When a (100) film of Ir4Al (about 9 Å thick ({310} on the underlying cubic axes), with Co for the outermost Ir) is calculated with PBEsol, the density of states within about 0.2 eV of the Fermi level is 1.115 states/eV per atom, the spin polarisation near the Fermi level is -26.92 % and the largest spin moment on one atom is 1.717 μB.

When neutral interstitial hydrogen in magnesium yttrium scandium selenide (MgY3Sc3Se8) [R-3m] (supercell of 30 atoms) is calculated with r2SCAN+D3(BJ)-ATM, the density of states within about 0.4 eV of the Fermi level is 0.298 states/eV per atom.

In experiments on Sb2Te3 (R-3m), a = 4.25, c = 30.48 Å (hexagonal). When rhombohedral Sb2Te3 [R-3m] is calculated with r2SCAN+rVV10, the lattice constant a is 4.289 Å and the lattice constant c is 31.02 Å.

As measured, Ba2BiTaO6 (R-3) has a band gap of 3.2 eV (film, 40 nm, optical absorption). When bismuth-site silver in rhombohedral double perovskite Ba2BiTaO6 (site fraction 1/4) is calculated with HSE06 (remark: doubtful: a hybrid seldom loses a moment, so this one has probably kept a false state from its start), the theoretical widest gap near the Fermi level is 3.519 eV, the theoretical gap between filled and empty levels is 0.000 eV, the net spin moment of the cell is 0.000 μB and the largest spin moment on one atom is 0.000 μB.

Experimentally, CdCN2 (R-3m) has a volume of 13.10 Å³/atom (diffraction). When CdCN2 [C2/m] is calculated with SCAN+rVV10, the volume is 13.1 Å³/atom.

We ran HSE06 on neutral antisite scandium on the cobalt sublattice in Sc-Co compound ScCo2 [Fd-3m] (Sc-rich limit, 24-atom supercell) (remark: doubtful: it includes the strain energy of another functional's geometry) and found that its defect formation energy is 0.55 eV.

We ran SevenNet-0 (machine-learned potential) on carbon-site silicon in antiperovskite Co3SnC (site fraction 1/7) and found that its substitution energy is -0.22 eV.

When Y4CTe2 [C2/m] is calculated with r2SCAN+SOC (remark: doubtful: it includes the strain energy of another functional's geometry), the energy of formation is -1.09 eV/atom.

When the (001) surface plane of cerium silver silicide (CeAgSi2) [Cmcm] (8.3-Å-thick slab) is calculated with PBEsol, the work function is 3.89 eV.

When the (010) surface plane of ordered Mg0.5Hg0.5S [Cm] (6.2-Å-thick slab) is calculated with HSE06, the ionization energy is 6.47 eV.

When Sn substituting for Ge (site 3 of 3) in Sr2Pt3ZnGe4 [C222] (1 in 12) is calculated with HSE06, the density of states within about 0.4 eV of the Fermi level is 0.326 states/eV per atom.

We ran PET-OMat-S (machine-learned potential) on nickel-site iron in Ba-Ni-Ga compound BaNiGa2 [Cmcm] (site fraction 1/8) and found that its substitution energy is 1.12 eV.

When a (0001) thin film of Ge3N4 (thickness ≈ 8 Å, As substituted for the outermost N) is calculated with LDA, the theoretical smallest direct gap is 0.943 eV.

We ran PBEsol on Pt4Sn [Imma] and found that its theoretical band gap is 0.00 eV.

When the (11-20) surface plane of Pb2SnSTe2 [P-3m1] (8.8-Å-thick slab) is calculated with HSE06, the theoretical smallest direct gap is 1.383 eV.

We ran optB88-vdW on the (111) surface plane of L12 TaRh3 (4.4-Å-thick slab) and found that its theoretical band gap is 0.00 eV.

When ordered CrFe2Al0.5Ga0.5 [P-4m2] is calculated with PBEsol (remark: doubtful), the volume is 11.6 Å³/atom.

When a neutral titanium vacancy (12-fold site) in titanium telluride (Ti5Te4) [I4/m] (Ti-rich limit, 27-atom supercell) is calculated with r²SCAN, the defect formation energy is 1.55 eV.

When neutral antisite copper on the platinum sublattice (site 4 of 5) in Pt-Cu compound Pt5Cu6 [P1] (Pt-rich limit, 33-atom supercell) is calculated with r²SCAN, the defect formation energy is 0.34 eV.

When ordered Sn0.0625Ge0.75Si0.1875 [P3m1] is calculated with r²SCAN, the lattice constant a is 4.009 Å and the lattice constant c is 26.36 Å.

We ran r2SCAN+rVV10 on the (110) surface plane of strontium lead telluride (Sr3PbTe4) [P4/mmm] (13.1-Å-thick slab) and found that its ionization energy is 4.79 eV.

When the (110) surface plane of iron nitride (FeN4) [P-1] (7.1-Å-thick slab) is calculated with HSE06, the net moment is 0.30 μB/atom.

When the (001) surface of Ta2W [Cmcm] (9.2 Å film) is calculated with r2SCAN+SOC, the work function is 4.93 eV.

When zinc mercury selenide (Zn2HgSe3) [P1] is calculated with PET-OMat-S+D3(BJ) (machine-learned potential), the energy of formation is -0.39 eV/atom.

In the lab, undoped Cs2NaFeCl6 (cubic ordered double perovskite, Fm-3m) shows a band gap of 2.48 eV (single crystal, 90 K, optical absorption). When neutral interstitial cesium in double perovskite Cs2NaFeCl6 (supercell of 30 atoms) is calculated with HSE06 (remark: doubtful: the run may have ended in a false, metastable or unconverged electronic or spin state), the theoretical widest gap near the Fermi level is 1.819 eV and the theoretical gap between filled and empty levels is 0.000 eV.

Experiment gives undoped ZnIn2S4 (phase not stated) an optical gap of 2.47 eV (powder, direct Tauc plot, sample DI-120 prepared at 120 C, diffuse reflectance). When indium-site mercury (6-fold site) in hexagonal ZnIn2S4 [P-3m1] (site fraction 1/12) is calculated with HSE06+D3(BJ) (remark: doubtful), the theoretical widest gap near the Fermi level is 0.691 eV and the net spin moment of the cell is 1 μB.

When ZnSiAs2 (I-42d) is measured, the band gap is 1.74 eV. When chalcopyrite ZnSiAs2 is calculated with B1WC, the theoretical widest gap near the Fermi level is 1.834 eV and the theoretical gap between filled and empty levels is 1.834 eV.

We ran PBEsol on yttrium aluminum nitride (YAl5N6) [P2/m] and found that its volume is 9.4 Å³/atom.

Experimentally, NaLuS2 (R-3m) has a volume of 21.69 Å³/atom (300 K, diffraction). We ran HSE06 on sodium lutetium sulfide (NaLuS2) [I4_1/amd] and found that its volume is 21.4 Å³/atom.

We ran LDA on Hg substituting for Cd in CdZn4SeTe4 [Cm] (1 in 5) (remark: doubtful: it includes the strain energy of another functional's geometry) and found that its substitution energy is 0.56 eV.

We ran HSE06 on a neutral Zn vacancy in Hg3ZnSe2Te2 [R3m] (32-atom cell) and found that its theoretical gap between filled and empty levels is 0.000 eV.

As measured, bulk ScGe2 (Cmcm) has a band gap of 0 eV (a metal, no gap). When the (100) surface of ScGe2 [Cmcm] (5.8 Å film) is calculated with HISS, the theoretical band gap is 0.00 eV.